First-principles data

Compound  Space group  System  expt.  Theory  Remark  Computed minimum direct band gap [eV]
K3Cr2P3S12  P21/c  -  -  HSE06+D3  it relaxed far from the starting structure  3.12
marcasite-type P2Ru  -  on the r2SCAN structure  -  G0W0 from PBE  -  1.30
CaGa2O4  Pna2_1  -  -  RPBE  -  3.00
CeMoO4Cl  Pc  -  -  r2SCANh  -  2.03
CsCuZrS3  Cmcm  on the r2SCAN structure  band gap = 1.42 eV (diffuse reflectance)  r2SCAN0  -  2.39
alpha-As2BaZn2  Pnma  -  -  B3LYP  -  1.28
CoSb3 skutterudite  -  on the r2SCAN structure  band gap = 0.04 eV (skutterudite, p-type, low-temperature quantum oscillations, Shubnikov-de Haas)  r2SCAN0  -  1.58
β-CN2Sr  R-3m  on the r2SCAN structure  -  QSGW with the vertex  -  6.97
K2PdSe10  Pbam  -  -  r2SCANh  -  1.71
calcite-type BFeO3  R-3c  on the r2SCAN+U structure  -  G0W0 from HSE06  -  4.87
CdCl2-type Cl2Mn  -  -  -  PBE0  -  6.06
1T-PtS2  P-3m1  -  -  PBE0  it relaxed far from the starting structure  3.18
AsK3Nb2Se11  Cc  -  -  r2SCAN+D4  -  1.52
rock-salt NaCl  Fm-3m  on the r2SCAN structure  band gap = 9.0 eV  r2SCANh  -  6.68
La2ZrS5  Pnma  -  -  r2SCAN meta-GGA  -  1.43
BrCuSe3  Pmna  -  -  r2SCANh  -  2.13
CdCsDySe3  Cmcm  -  band gap = 2.57 eV (single crystal, (010) face)  vdW-DF-cx  4f levels left out  2.08
layered CoLiO2  -  on the r2SCAN+U structure  -  HISS  -  5.46
Bi2O6Sr  P-31m  on the r2SCAN structure  -  G0W0 from HSE06  -  3.78
NH6AsO4  I-42d  -  -  MS2  -  4.98
KSb  P2_1/c  on the r2SCAN+rVV10 structure  band gap = 0.9 eV  an optimally tuned hybrid with spin-orbit coupling  -  1.44
orthorhombic GdO3Sc  -  on the r2SCAN structure  -  PBE0  -  6.95
Br2LaS2Sb  P2_1/c  on the r2SCAN+rVV10 structure  -  CAM-B3LYP  -  5.78
Sm2O3  C2/m  -  Sm2O3 (B-form, C2/m): optical gap = 5.04 eV (film, 298 K, UV absorption edge)  vdW-DF3-opt2  4f levels left out  3.88
tetragonal Br5CsPb2  -  on the r2SCAN+rVV10 structure  -  QSGW with the vertex  -  5.70
stibnite S3Sb2  Pnma  -  smallest direct gap = 1.72 eV (single crystal, optical absorption)  r2SCAN, corrected for spin-orbit coupling  -  1.58
wurtzite BeO  -  on the r2SCAN structure  band gap = 10.6 eV (wurtzite)  DD-RSH-CAM  -  11.71
AuCdCsS2  Cmme  -  -  HSE06+D3  -  3.25
rocksalt CaO  Fm-3m  on the r2SCAN structure  smallest direct gap = 6.88 eV (NaCl structure, 2 K, at X)  r2SCAN0  -  6.85
Cd2EuP2  P-3m1  -  band gap = 1.23 eV (4 K, infrared transmission edge)  PBE0  -  1.54
chalcopyrite LiGaTe2  I-42d  on the r2SCAN+rVV10 structure  band gap = 2.41 eV  evGW0  -  3.19
Mn3O8Ta2  I4_1/a  -  -  PBE+D3  D3 may have made this false  1.60